Calculated properties

crystal; space group; case; theory; remark; result; lab value
AgAlSSe; R3m; -; LDA; -; formation energy from the elements -0.57 eV/atom; -
half-Heusler TiPtGe; F-43m; uniaxial strain ε = +2.4% along [001]; LAK; without LO-TO splitting; ω_max(Γ) 250 cm-1; -
rhombohedral SnGeTe2; R-3m; -; PBEsol; -; atomic volume 28.4 A^3/atom; -
hexagonal TiTaAlC; P63mc; -; optB88-vdW; -; mean density of states in a window of roughly ±0.2 eV centred on EF 0.349 states/eV per atom; -
zinc-blende CdTe; F-43m; -4.5% uniaxial strain along [111]; PET-MAD-S 1.6 (machine-learned potential); -; atomic volume 34.5 A^3/atom; unstrained CdTe (F-43m): volume 34.01 Å³/atom (diffraction)
YScO3; Pm-3m; -; PBEsol; -; formation energy from the elements -3.18 eV/atom; -
ZrTaMn; Imma; -; PBE; -; mean density of states in a window of roughly ±0.2 eV centred on EF 0.796 states/eV per atom; -
RuIrCo; P3m1; -; PBEsol; -; "mean density of states in a window of roughly ±0.4 eV centred on EF 1.157 states/eV per atom; largest single-site spin moment (m_max) 1.520 μ_B"; -
trigonal Ga2S3; P-3m1; -; LDA; -; atomic volume 18.2 A^3/atom; Ga2S3 (Cc): volume 21.34 Å³/atom (294 K, diffraction)
trigonal ScAu2CrO4; P-3m1; -; PBE; -; magnetic moment per atom 0.38 μ_B/atom; -
trigonal Al2AsP; P3m1; -; r²SCAN; -; formation energy from the elements -0.68 eV/atom; -
cubic HfO2; Fm-3m; -; HSE06@PBE; -; computed Eg (direct) 5.690 eV; HfO2 (monoclinic, P21/c): smallest direct gap 5.61 eV (powder, 300 K, diffuse reflectance)
KLaO2; R-3m; +3.6% biaxial strain in the (10-10) plane; LDA; -; "direction-averaged hole mass mh (harmonic mean) 1.602 m_0; strain energy Es 18.83 meV atom⁻¹; half-trace of the in-plane stress tensor (compression negative) 4.652 GPa"; -
hexagonal Ge3Si3N8; P-6; +1.6% biaxial strain parallel to (0001), zero out-of-plane strain; HSE06@PBE; -; computed Eg (direct) 4.339 eV; -
monoclinic Zn2Sn2GeO8; C2/m; -; r²SCAN; -; atomic volume 12.4 A^3/atom; -
trigonal Mg3STe2; P3m1; -; PBEsol; -; "direction-averaged hole mass mh (harmonic mean) 0.440 m_0; polycrystalline shear modulus in the Voigt-Reuss-Hill approximation 12.91 GPa; Hill-averaged Young's modulus 35.03 GPa; C11 61.51 GPa; C12 30.73 GPa"; -
InGa2Sb3; Imm2; +1% biaxial strain in the (001) plane; PET-MAD-S 1.6 (machine-learned potential); -; atomic volume 31.2 A^3/atom; -
Ag5AuSn2; Pmm2; -; PBE; -; formation energy from the elements -0.04 eV/atom; -
Sb4Se3Te3; -; 2D form, in-plane strain: +1.5%, biaxial; LDA; doubtful: the gap is so narrow that the bands may be inverted; conduction-band effective mass 0.10 m_0; -
orthorhombic Hf3SiO8; Immm; -2.25% biaxial strain parallel to (100), zero out-of-plane strain; PBEsol; -; conduction-band effective mass 0.91 m_0; -
monoclinic CaFe3V4O12; C2/m; -; r²SCAN; -; largest single-site spin moment (m_max) 3.700 μ_B; -
zinc blende GaN; F-43m; -; PBE; -; computed Eg (direct) 1.805 eV; band gap 3.3 eV (zincblende, 0 K)
tetragonal TiO2; P42/nmc; pressure: 8 GPa; PBEsol; -; conduction-band effective mass 0.65 m_0; TiO2 (anatase, I41/amd) at ambient pressure: electron mass 1 m_e (single crystal)
orthorhombic perovskite SrZrO3; Pnma; +2.25% (001) biaxial strain; HSE06@PBE; -; computed Eg (direct) 5.566 eV; -
orthorhombic KLaHf2O6; Amm2; -; r²SCAN; -; conduction-band effective mass 0.55 m_0; -
monoclinic Pb3ZrTi2O9; Pm; +3% biaxial strain parallel to (010), zero out-of-plane strain; PBEsol; -; computed bandgap 2.08 eV; -
YAlB2N4; Pm; -; PBE; -; lowest Γ-point phonon frequency excluding acoustic modes (imaginary reported as negative) 39.57 cm-1; -
rock salt SrO; Fm-3m; -; PBE; -; direction-averaged hole mass mh (harmonic mean) 0.856 m_0; -
monoclinic YGa2AlN4; Cm; -; PBE; -; mean Y-site bond distance (CN = 4) 2.184 Å; -
tetragonal MoAg; P4/nmm; cell parameters taken from ZrAg; PBE; -; "mean density of states in a window of roughly ±0.2 eV centred on EF 0.958 states/eV per atom; mean Fermi speed 3.612 10⁵ m/s; Drude ħω_p (rms average over x, y and z) 4.652 eV; ωp (basal plane) 4.855 eV; intraband plasma frequency ωp (E ∥ c) 4.217 eV; bulk resistivity × MFP, directional mean 10.58 10⁻¹⁶ Ω m²"; -
CuPt-type InAlP2; -; -; GFN1-xTB (tight binding); -; atomic volume 23.8 A^3/atom; -
orthorhombic TiTaNbN3; Imm2; -; PET-MAD-S 1.6 (machine-learned potential); without LO-TO splitting; ω_max(Γ) 577 cm-1; -